Pb<sub>2</sub>Cu<sub>2</sub>La<sub>2</sub>CaAs<sub>4</sub> (space group #164) | r2SCAN | bulk modulus B<sub>0</sub> 44 GPa
Sc12Al11SbN24 (space group Pm), (10-1) surface | r2SCAN (remark: may be polar) | γ<sub>surf</sub> 1.7 J/m2
tetragonal perovskite strontium stannate, (001) surface plane | r²SCAN+rVV10 (remark: from the mean of two faces 1.5 eV apart; about 1.7 eV more on a face of like energy; the crystal distorts in a learned potential) | semilocal EA 2.62 eV | semilocal ionization energy 5.26 eV; vs experiment: SrSnO3 (Pnma): ionisation energy = 7.923 eV (film, 11 nm, in situ UPS)
C3AsN3F8 (space group C2/c) | r²SCAN+rVV10 | hole polaron level depth (ε<sub>pol</sub> − E<sub>VBM</sub>) 1.84 eV | self-trapping energy of the hole polaron 0.811 eV
L21 TiFe<sub>2</sub>Si | r2SCAN | formation enthalpy -0.5 eV per atom
ThTi<sub>2</sub>O<sub>6</sub> (thorium titanate) (space group #15) | HSE06 | theoretical band gap E<sub>g</sub> 4.9 eV
NbIrTe<sub>4</sub> (niobium iridium tetratelluride) (space group #10), non-spin-polarized | r²SCAN+rVV10 | ρ 8.08 g/cm3 | crystal binding energy relative to isolated atoms 4.35 eV per atom | Fermi-level density of states 0.313 per eV per atom
tantalum germanide TaGe (space group #62) | r2SCAN | average volume per atom 17 Å³/atom
Mn5Pd10In4Sb (space group R-3m), neutral In vacancy, In-rich | r2SCAN | E<sub>form</sub> 2.3 eV
pyrochlore bismuth stannate | r2SCAN | net magnetization 0.0 Bohr magnetons per atom
MgCdBr4 (space group R-3m) | HSEsol | net magnetization 0.0 Bohr magnetons per atom
orthorhombic Y2W3O12 (space group Pbcn) | HSE06 | theoretical direct gap E<sub>g</sub>^dir 6.23 eV | theoretical energy gap including spin-orbit interaction 6.16 eV
B2 YZn (space group Pm-3m), (110) surface | r2SCAN | work function 3.6 eV
bismuth magnesium oxide Bi<sub>2</sub>Mg<sub>4</sub>O<sub>9</sub> (space group #165) | a search for surface states (r²SCAN) (remark: may differ on a face or cut of like energy) | theoretical surface electronic gap from a semilocal exchange-correlation functional 2.02 eV
palladium vanadium oxide PdV<sub>2</sub>O<sub>6</sub> (space group #15), neutral vacant O site (Va<sub>O</sub>) | r2SCAN | total magnetic moment change ΔM upon vacancy formation 0.00 Bohr magnetons
molybdenum aluminum bismuth antimonide MoAl<sub>31</sub>Bi<sub>16</sub>Sb<sub>16</sub> (space group #5) | r²SCAN+rVV10 | maximum local magnetic moment 2.19 Bohr magnetons | magnetization 0.02 T | energy by which FM order is favored over the best competing order 1 meV per magnetic atom